- In2Ga3As5 (R3m), biaxial ε_∥ = +2%, (0001) plane: PBEsol lattice parameter along the a axis 4.208 angstrom, cell parameter along the c axis 50.14 angstrom, ρ 5.271 g/cm3, average nearest-neighbor distance 2.500 angstrom, d_min(In–first shell) 2.603 angstrom, longest center-to-vertex distance in the In coordination polyhedron 2.637 angstrom
- Al (Fm-3m): LDA atomic volume 15.7 Å³ per atom [experiment: volume = 16.60 Å³/atom (diffraction)]
- BaPbSn2O6 (P4/mmm), uniaxial [001] strain of +1%, laterally clamped: PBE0 computed band gap 3.32 eV
- L10 NiFe, biaxial ε_∥ = +0.75%, (001) plane: AM05 density of states within about 0.2 eV of the Fermi energy 0.641 states/eV per atom, mean magnitude of the group velocity on the Fermi surface 4.526 10⁵ m/s, near-E_F spin polarization -45.67 %, largest local magnetic moment (spin contribution) 2.599 μ_B [experiment: unstrained Fe0.5Ni0.5 (alloy, Fm-3m): ordered moment = 2.6 μB (for Fe, neutron diffraction and magnetometry)]
- Cd2TeS (P4/mmm): rev-vdW-DF2 elastic tensor component C33 110.3 GPa, elastic tensor component C44 22.49 GPa, isotropic Poisson ratio (VRH) 0.297, polycrystalline longitudinal sound velocity 3.872 km/s, v_t (polycrystal) 2.080 km/s, θ_D from elastic constants 236.8 K
- CaBi2SnO6 (R-3): SevenNet-l3i5 (machine-learned potential) elastic tensor component C44 37.14 GPa, isotropic Poisson ratio (VRH) 0.261, polycrystalline longitudinal sound velocity 4.224 km/s, v_t (polycrystal) 2.404 km/s, θ_D from elastic constants 318.5 K
- HfVAsP (Imm2): vdW-DF-cx density of states within about 0.2 eV of the Fermi energy 0.778 states/eV per atom, mean magnitude of the group velocity on the Fermi surface 1.965 10⁵ m/s, near-E_F spin polarization -14.01 %, largest local magnetic moment (spin contribution) 0.367 μ_B
- NaAg3Li4S4 (P-43m), biaxial ε_∥ = -1%, (001) plane: PBE computed band gap 1.05 eV
- InBAs2 (R3m): r2SCAN computed band gap 0.00 eV
- HfSi5Ge6 (C2): r2SCAN atomic volume 22.6 Å³ per atom
- BaSrRu2O6 (Fm-3m): MACE-MPA-0 (machine-learned potential) bulk elastic modulus 165 GPa
- SnGe (P2/c): r2SCAN density of states within about 0.2 eV of the Fermi energy 0.434 states/eV per atom
- SnCl4 (P2/c): PBE+D3(BJ) (remark: doubtful) atomic volume 27.0 Å³ per atom
- SnGeSTe (R3m): PET-OMat-S (machine-learned potential) elastic tensor component C44 23.22 GPa, isotropic Poisson ratio (VRH) 0.259, polycrystalline longitudinal sound velocity 3.147 km/s, v_t (polycrystal) 1.794 km/s, θ_D from elastic constants 197.5 K
- Mg2SiO4 (Fd-3m), -0.8% uniaxial strain along [110]: MACE-MPA-0+D3(BJ) (machine-learned potential) strain-induced change in total energy 0.562 meV atom⁻¹, applied uniaxial stress (σ > 0 for tension) -2.390 GPa
- Cd5S4Se (Cm): r2SCAN conduction-band effective mass 0.14 m0
- NaLiS2 (P-3m1): TPSS (remark: doubtful: it includes the strain energy of another functional's geometry) formation energy from the elements -0.91 eV per atom
- Cu2ZnSnSe4 (I-42m), biaxial ε_∥ = -1.6%, (001) plane: PBEsol atomic volume 22.5 Å³ per atom [experiment: unstrained Cu2ZnSnSe4 (I-42m): volume = 22.93 Å³/atom (diffraction)]
- NaCl-type SnTe, pressure: 6 GPa: r2SCAN atomic volume 29.0 Å³ per atom [experiment: SnTe (Fm-3m) at ambient pressure: volume = 31.45 Å³/atom (diffraction)]
- HfZrTiSiO8 (P2), biaxial ε_∥ = -2%, (100) plane: MACE-MPA-0+D3(BJ) (machine-learned potential) strain-induced change in total energy 6.785 meV atom⁻¹, half-trace of the in-plane stress tensor (compression negative) -4.508 GPa
- Fe3Pt2Ni3 (Pmmm): r2SCAN magnetic moment per atom 1.55 Bohr magnetons per atom
- ZrSnHf2Si2O12 (C2), -3% strain applied along the [010] axis: PET-OMAD-S (machine-learned potential) atomic volume 20.1 Å³ per atom
- MgSnO3 (Pnma): r2SCAN (remark: doubtful) directional harmonic mean hole mass ⟨1/m_h*⟩⁻¹ 2.000 m0
- double perovskite Cs2NaScCl6 (Fm-3m): PBEsol arithmetic mean of the Voigt and Reuss shear moduli 12.92 GPa, isotropic Young's modulus in the Voigt–Reuss–Hill (VRH) scheme 32.60 GPa, elastic tensor component C11 45.14 GPa, elastic tensor component C12 11.67 GPa, elastic tensor component C44 10.85 GPa
- InS (P63/mmc): PBE0 computed band gap 2.21 eV [experiment: InS (orthorhombic, Pnnm): band gap = 1.9 eV]
- WSSe, nanosheet, -1% in-plane biaxial strain: GFN1-xTB (tight binding) strain-induced change in total energy 2.523 meV atom⁻¹, avg. in-plane σ_2D (tension > 0) -1.359 N/m
- Hg8S2Se3Te3 (Pm): PET-MAD-S 1.6 (machine-learned potential) (remark: without LO-TO splitting) highest Γ-point phonon frequency 235 cm⁻¹
- Mg2SSe (P4/mmm), -0.75% uniaxial strain along [110]: r2SCAN computed E_g (direct) 2.921 eV
- As4S3Te3, sheet: HSE06@PBE IP 4.91 eV
- InAgOTe (P3m1): MACE-MPA-0 (machine-learned potential) (remark: doubtful: it relaxed to a cell whose proportions differ from the given one's by over 8%) min. optical phonon freq. at Γ (imag. as negative) 29.37 cm⁻¹
- TaNbIr2 (P4/mmm), -1.6% biaxial strain in the (001) plane: r2SCAN density of states within about 0.2 eV of the Fermi energy 0.763 states/eV per atom, strain-induced change in total energy 11.93 meV atom⁻¹, half-trace of the in-plane stress tensor (compression negative) -7.254 GPa
- GeSiO4 (Cmmm): PBE0 computed band gap 5.42 eV